At the PBE+D3(BJ) level, LiAuI4 [#14] shows a hole effective mass m_h* harmonically averaged over directions of 0.993 m_e. According to PBEsol, TiBiFe2O6 [#146] (at 1.5 GPa) (remark: not the ground state) has an atomic volume of 11.4 Å³/atom. At the PBEsol level, Zn3InAlO6 [#160] (-1% uniaxial strain parallel to [0001]) shows a ΔE vs. the undeformed cell of 0.728 meV per atom and a tension-positive uniaxial stress of -1.990 GPa. When MnBi (P63/mmc) is measured, the saturation moment per atom is 1.92 μB (NiAs type, low-temperature phase). According to revTPSS, MnBi [P63/mmc] has a magnetic moment per atom of 1.74 μB per atom. According to HSE06, CsPbCl3 [#38] has a calculated min. direct gap of 3.187 eV. Experimentally, W0.75Mo0.25S2 (alloy, P63/mmc) has an optical gap of 1.9 eV (1 layer, reflectance contrast at room temperature). According to HSE06@PBE, ordered W0.75Mo0.25S2 [#25] ((010) in-plane biaxial strain of -2.4%) has a calculated min. direct gap of 1.764 eV. At the LDA level, SnSi2 [#139] shows a DOS near E_F (about ±0.2 eV) of 0.454 states/eV per atom, an average v_F of 12.46 10⁵ m/s and a ΔE (vs. I41/amd phase) of 112.0 meV per atom. According to PBEsol, TiMoN2 [#187] (lattice parameters set to ZrMoN2 values) (remark: without LO-TO splitting) has a highest-frequency Γ mode without LO–TO splitting of 488 cm-1. According to PBE, CsTlBr3 [#221] (-3% uniaxial strain parallel to [110]) has a volumetric mass density of 4.769 g/cm³, a mean nearest-neighbour distance of 3.147 Å, a shortest Cs nearest-neighbour distance of 4.029 Å, a distance from Cs to its farthest first-shell neighbor of 4.222 Å and a ⟨ε_⊥⟩ of 1.082 %. According to PBE, a freestanding sheet of Hf4PtS8TeSe (remark: doubtful: the k-points may have missed a band edge, or a crossing of bands) has a CBM depth below vacuum of 4.93 eV. According to PBEsol, ordered Cs0.5Rb0.5SnCl3 [#123] has a volumetric mass density of 3.326 g/cm³, a mean nearest-neighbour distance of 2.972 Å, an a of 5.505 Å, a c of 11.01 Å and a mean distance d_avg of the 6 nearest atoms from the Sn site of 2.753 Å. At the PW91 level, a freestanding sheet of ScTeCl (+2% uniaxial strain along the shortest lattice vector) shows a calculated bandgap energy of 2.01 eV. According to PBE0, ordered Ge0.5Si0.5C [#160] has a calculated bandgap energy of 2.97 eV. At the PBE level, Zn6AlSn [R-3m] shows a DOS near E_F (about ±0.2 eV) of 0.360 states/eV per atom. At the LAK level, BaNiF4 [#36] shows a magnetic moment per atom of 0.34 μB per atom. According to WC, L11 NiCu [R-3m] (+2% biaxial strain in the (0001) plane, other dimensions held) (remark: doubtful) has a magnetic moment per atom of 0.00 μB per atom.